DFT results

- trigonal In2AgTi (P3m1): PBEsol (remark: without LO-TO splitting) highest-frequency Γ mode without LO–TO splitting 224 cm^-1
- cubic SnPdMgAg (F-43m), on the lattice of LiMgPdSn: optB88-vdW (remark: without LO-TO splitting) highest-frequency Γ mode without LO–TO splitting 248 cm^-1
- tetragonal PtIrSi2 (P4/mmm), on the lattice of IrPtAl2: PET-OMat-S (machine-learned potential) (remark: without LO-TO splitting) highest-frequency Γ mode without LO–TO splitting 342 cm^-1
- rhombohedral ordered Cd0.5Mg0.5S (R3m): PBEsol (remark: without LO-TO splitting) highest-frequency Γ mode without LO–TO splitting 334 cm^-1
- trigonal AlScYN3 (P3m1): PBEsol (remark: without LO-TO splitting) highest-frequency Γ mode without LO–TO splitting 660 cm^-1
- tetragonal Al3NiPtIr (P4mm): r²SCAN (remark: without LO-TO splitting) highest-frequency Γ mode without LO–TO splitting 407 cm^-1
- AlB2-type VB2 (P6/mmm), at 15 GPa: PET-OMAD-S (machine-learned potential) (remark: without LO-TO splitting) highest-frequency Γ mode without LO–TO splitting 995 cm^-1
- tetragonal ordered Nb0.5Ta0.5C (P4/nmm): PBEsol (remark: without LO-TO splitting) highest-frequency Γ mode without LO–TO splitting 637 cm^-1
- rhombohedral V3S2 (R32): PBEsol (remark: without LO-TO splitting) highest-frequency Γ mode without LO–TO splitting 458 cm^-1
- trigonal Bi2Mg2Ca (P-3m1): PBEsol (remark: without LO-TO splitting) highest-frequency Γ mode without LO–TO splitting 233 cm^-1
- trigonal Mg2BaSb2 (P-3m1), +0.8% biaxial strain in the (0001) plane: PBEsol (remark: without LO-TO splitting) highest-frequency Γ mode without LO–TO splitting 236 cm^-1
- trigonal GaYScN3 (P3m1): PBEsol (remark: without LO-TO splitting) highest-frequency Γ mode without LO–TO splitting 613 cm^-1
- GaBP2 (P-4m2): PET-OMAD-S (machine-learned potential) (remark: without LO-TO splitting) highest-frequency Γ mode without LO–TO splitting 691 cm^-1
- rhombohedral NaNCS (R3m): PET-OMAD-S (machine-learned potential) (remark: without LO-TO splitting) highest-frequency Γ mode without LO–TO splitting 2049 cm^-1
- Al2BP3 (I-4m2), +1% uniaxial strain along [100]: PBEsol (remark: without LO-TO splitting) highest-frequency Γ mode without LO–TO splitting 637 cm^-1
- hexagonal ReB2: PBEsol (remark: without LO-TO splitting) highest-frequency Γ mode without LO–TO splitting 800 cm^-1
- zinc-blende BP (F-43m), at 5 GPa: PBE (remark: without LO-TO splitting) highest-frequency Γ mode without LO–TO splitting 823 cm^-1 [measured: BP (zinc blende, F-43m) at ambient pressure: highest zone-centre phonon = 794 cm⁻¹ (300 K, Raman scattering)]
- tetragonal Cu2SrGe2 (I4/mmm): PBEsol (remark: without LO-TO splitting) highest-frequency Γ mode without LO–TO splitting 214 cm^-1
- trigonal Zn2BeS3 (P3m1): PET-OMAD-S (machine-learned potential) (remark: without LO-TO splitting) highest-frequency Γ mode without LO–TO splitting 587 cm^-1
- tetragonal Ga3Ta (I4/mmm): PBEsol (remark: without LO-TO splitting) highest-frequency Γ mode without LO–TO splitting 227 cm^-1
- rock-salt NbC (Fm-3m), at 2.5 GPa: MEAM (force field) (remark: without LO-TO splitting) highest-frequency Γ mode without LO–TO splitting 532 cm^-1 [measured: NbC (Fm-3m) at ambient pressure: zone-centre TO phonon = 17 THz, or 567 cm⁻¹ (zone-centre optical mode, TO and LO not distinguished)]
- orthorhombic Si2N2O (Cmc2_1), at 8 GPa: PBEsol (remark: without LO-TO splitting) highest-frequency Γ mode without LO–TO splitting 1068 cm^-1
- rhombohedral LaOF (R-3m): PBEsol (remark: without LO-TO splitting) highest-frequency Γ mode without LO–TO splitting 454 cm^-1
- cubic BaSnO3 (Pm-3m), at 20 GPa: PBEsol (remark: without LO-TO splitting) highest-frequency Γ mode without LO–TO splitting 768 cm^-1 [measured: BaSnO3 (cubic perovskite, Pm-3m): highest zone-centre phonon = 723 cm⁻¹ (single crystal, LO3 mode, flux-grown, far-IR spectroscopy)]